{"compound": "L12 zirconium trialuminide", "space_group": "Pm-3m, no. 221", "system": "under 6 GPa", "method": "vdW-DF3-opt1", "average volume per atom [Å³ per atom]": 16.1, "expt.": "ZrAl3 (I4/mmm) at ambient pressure: volume = 17.26 Å³/atom (diffraction)"}
{"compound": "Ga4Co3Mn", "space_group": "P4/mmm, no. 123", "system": "under uniaxial strain of +3% in the [001] direction, other dimensions fixed", "method": "GGA-PBEsol", "remark": "without LO-TO splitting", "maximum zone-center phonon frequency (no LO-TO splitting) [cm^-1]": 246}